PBEsol predicts that Cu2GaAlSe4 in I-4 (+1.5% uniaxial strain along [100]) has a calculated electronic band gap of 0.5 eV. In the lab, unstrained CuAl0.5Ga0.5Se2 (alloy) shows a band gap of 2.21 eV (single crystal, 10 K, from A exciton series, wavelength-modulated reflectivity).

HSE06 predicts that yttrium scandium indium nitride (YSc2InN4) in P2/m, #10 (+3% shear strain between [100] and [010]) (remark: doubtful: it includes the strain energy of another functional's geometry) has a strain energy per atom of 4.993 meV per atom.

PW91 predicts that ordered PbS0.5Se0.5 in P4/mmm, #123 has a calculated electronic band gap of 0.4 eV. In experiments on PbS0.5Se0.5 (alloy, Fm-3m), the band gap is 0.33 eV (300 K).

GW (G₀W₀@PBE) gives ScGaSi2O7 in C2, #5 a calculated min. direct gap of 6.373 eV.